DFT results

According to PBEsol0, GaInAs₂ [P3m1] ((10-10) biaxial strain, ε = +0.8%) has a calculated direct gap E_g,dir of 0.955 eV. Measurements on unstrained Ga0.5In0.5As (alloy, F-43m) find a band gap of 0.81 eV.
At the r2SCANh level, SeO₃ [Cmcm] shows a calculated direct gap E_g,dir of 3.862 eV.
According to vdW-DF-C09, SnBaK₂I₆ [R3] (2 GPa) has a calculated direct gap E_g,dir of 2.928 eV.
At the HSE06@PBE level, Ge₂STe [R3m] ((0001) biaxial strain, ε = +0.75%) shows a calculated direct gap E_g,dir of 0.479 eV.
According to rev-vdW-DF2, SrNa₄Te₂F₂ [P4/mmm] has a calculated direct gap E_g,dir of 0.654 eV.
According to HSE, HgBaKSb [P-43m] has a calculated direct gap E_g,dir of 1.514 eV.
At the r2SCAN+D3(BJ) level, Hf₂S₃Te [C2/m] (-1% [010] uniaxial strain) (remark: doubtful: the gap is so narrow that the bands may be crossed or inverted) shows a calculated direct gap E_g,dir of 0.152 eV.
At the HSE level, Al₄GaN₅ [I4/m] shows a calculated direct gap E_g,dir of 5.288 eV and a m_h* (harmonic average over directions) of 0.567 m0.
At the HSEsol level, face-centered cubic Ar shows a calculated direct gap E_g,dir of 10.15 eV. In experiments on Ar (Fm-3m), the band gap is 14.16 eV (limit of the j=3/2 exciton series).
At the HSE level, Pb₄CaSe₅ [I4/m] (with the lattice vectors of CaPb₄S₅) shows a calculated direct gap E_g,dir of 1.366 eV and a median photon energy of the optical transitions of 3.656 eV.
According to DD-r2SCANH, TeSe₃O [P1] (ε_biax = +3% in the (001) plane, all other strains zero) has a calculated direct gap E_g,dir of 1.915 eV.
According to HSE, TlPbBr3 [Pnma] has a calculated direct gap E_g,dir of 3.604 eV.
At the HSE level, RhC₆N₆H₃ [P-31m] ((0001) biaxial strain, ε = +1.2%) shows a calculated direct gap E_g,dir of 7.102 eV, a m_h* (harmonic average over directions) of 3.263 m0, an energy difference ΔE with respect to the unstrained lattice of 0.241 meV/atom and a mean in-plane stress σ_∥ (positive = tensile) of 0.240 GPa.
At the HSE level, Nb₂SbO₇F [Cmmm] shows a calculated direct gap E_g,dir of 3.801 eV and a m_h* (harmonic average over directions) of 2.059 m0.
According to r2SCAN+D3(BJ)-ATM, C₁₀H₁₀I₄N₂Zn [P2₁/c] has a calculated direct gap E_g,dir of 1.388 eV.
At the GGA-PBEsol level, SrLi₂GeSe₄ [I-42m] (2 GPa) shows a calculated direct gap E_g,dir of 1.060 eV.
According to HSE12, HgZn₅Se₃Te₃ [P3m1] (1.5 GPa) has a calculated direct gap E_g,dir of 1.589 eV and a median photon energy of the optical transitions of 5.918 eV.
At the optPBE-vdW level, 15R-ZnS shows a calculated direct gap E_g,dir of 1.990 eV. In experiments on ZnS (sphalerite, F-43m), the band gap is 3.6 eV.
According to M06-SX, V₂Mg₂O₇ [P-1] (ε_biax = +3% in the (001) plane, all other strains zero) has a calculated direct gap E_g,dir of 5.294 eV.
According to TPSS, KAu2P [I-42d] (+1.5% biaxial strain in the (001) plane) (remark: doubtful) has a calculated direct gap E_g,dir of 1.005 eV.
According to r²SCAN, rhombohedral NbKO₃ [R3m] has a calculated direct gap E_g,dir of 3.661 eV.
At the r2SCAN+rVV10 level, ScGe2InTe5 [P3m1] (on the lattice of ScGe2BiTe5) shows a calculated direct gap E_g,dir of 0.800 eV.
According to MS2, Sn₃Si₃N₈ [C2] (+1.5% [001] uniaxial strain, lateral dimensions fixed) has a calculated direct gap E_g,dir of 1.697 eV.
At the optB88-vdW level, C6H7N3O3 [P21/c] (+1.6% biaxial strain in the (001) plane, other dimensions held) shows a calculated direct gap E_g,dir of 3.145 eV.
According to r2SCAN+D3(BJ), Sn₂TeSe₆ [P-31m] has a calculated direct gap E_g,dir of 1.337 eV.
At the r²SCAN level, SnSi₄ [I-4m2] shows a calculated direct gap E_g,dir of 0.385 eV.
At the DD-r2SCANH level, CsAs₄N₃O₆ [P6/mmm] shows a calculated direct gap E_g,dir of 5.698 eV and a median photon energy of the optical transitions of 10.41 eV.
At the TASK level, Sn₃Sr₂O₈ [C2/m] shows a calculated direct gap E_g,dir of 4.659 eV.
At the LDA level, Pb5SSeTe3 [R3m] shows a calculated direct gap E_g,dir of 1.036 eV.
According to HSE, Mg₂In₂O₅ [P-3m1] has a calculated direct gap E_g,dir of 3.576 eV.
According to DSH, FeSi2 [Cmce] has a calculated direct gap E_g,dir of 1.573 eV. As measured, it has a smallest direct gap of 0.89 eV (β, 85 K, optical measurements).
At the HSE06+D3(BJ) level, C₂₄Cl₁₆N₂ [P2₁/c] shows a calculated direct gap E_g,dir of 2.096 eV.